NaAg (Fd-3m) by r2SCAN+rVV10 → calculated band gap 0.00 eV
AgSe (Fm-3m), (311) surface by DFT (r2SCAN) → surface energy 0.40 J/m²
tetragonal CuLaOS (P4/nmm) by hybrid DFT (HSE06) → volume 17.0 Å³ per atom; vs experiment: volume 17.00 Å³/atom (diffraction)
orthorhombic Ir₂OsRe(100) surface (Pmma) by DFT (r2SCAN) → work function 5.44 eV
monoclinic Br₂Cl₄K₂Zr (C2/m) by r2SCAN+rVV10 → calculated least direct gap 3.70 eV
TiN: the TiN(001) surface with 1 Cl, 1 O and 1 Ti added, structure a7f7f5 by PBEsol → energy from the start -0.62 eV
trigonal Ce₂NOP(011̄3) surface (P3m1) by DFT (r2SCAN) (remark: may be polar) → surface energy 1.11 J/m²
tetragonal CdF₂I₂K₂ (I4/mmm) by vdW-DF-cx → volume 26.6 Å³ per atom
cubic BF₄Rb (P4̄3m) by DFT (r2SCAN) → density 2.98 g/cm³, energy above competing phases 18 meV/atom
Ba2Pd2Zn (C2/c), (110) surface by DFT (r2SCAN) → work function 2.06 eV
trigonal HfOsPt₂ (P3̄m1) by DFT (r2SCAN) → volume 15.8 Å³ per atom
cubic Ag₃Te₄V (P4̄3m) by r2SCAN+rVV10 → formation energy -0.15 eV per atom